Compound  Symmetry  Case  Functional  V/N [A^3/atom]  experimental value
NbAg3  P4/nmm  -0.5% uniaxial strain along [001]  GGA-PBEsol  16.8  -
36H-SiC  P3m1  +4.5% uniaxial strain parallel to [0001]  r²SCAN  10.7  unstrained SiC (P3m1): volume 10.33 Å³/atom (diffraction)
Y<sub>2</sub>Co<sub>4</sub>SiGe  Amm2  spin-unpolarized  r²SCAN  15.5  -
Ta<sub>3</sub>NbW<sub>2</sub>C<sub>3</sub>  P3m1  P3m1-ordered, unlike-pair fraction 0%  GGA-PBEsol  13.2  -
CuAuSn  I4/mmm  -  SevenNet-l3i5 (machine-learned potential)  18.9  -
Ca<sub>2</sub>Al<sub>2</sub>Se<sub>3</sub>Te<sub>2</sub>  P-3m1  -  r2SCAN+D3(BJ)  28.8  -
BiAs3Se6  P21/m  -0.75% biaxial strain in the (001) plane  r²SCAN  26.8  -
Pd<sub>5</sub>Ag<sub>2</sub>As  I4/mmm  -  GGA-PBEsol  15.1  -
Pt<sub>6</sub>AgAu  P4/mmm  -  r2SCAN-L  16.1  -
SrCu<sub>2</sub>GeSb<sub>2</sub>  P-3m1  biaxially strained by -1% in the (0001) plane  PET-MAD-S 1.6 (machine-learned potential)  22.5  -
Gd3Se2F4  I4/mmm  -  GGA-PBEsol  17.1  -
Na<sub>2</sub>LiCoH<sub>6</sub>  P-3m1  -  DFT-LDA  9.9  -
Mo6Co7  R-3m  +0.8% uniaxial strain along [0001]  GGA-PBEsol  12.3  unstrained Mo6Co7 (R-3m): volume 12.90 Å³/atom (diffraction)
Hf<sub>3</sub>Mo<sub>2</sub>C<sub>2</sub>N<sub>3</sub>  R3m  -  r²SCAN  11.5  -
HfPbSi<sub>2</sub>O<sub>8</sub>  P3  -  r²SCAN  20.9  -
Sc2Co3In  P63/mmc  -  GGA-PBEsol  15.0  -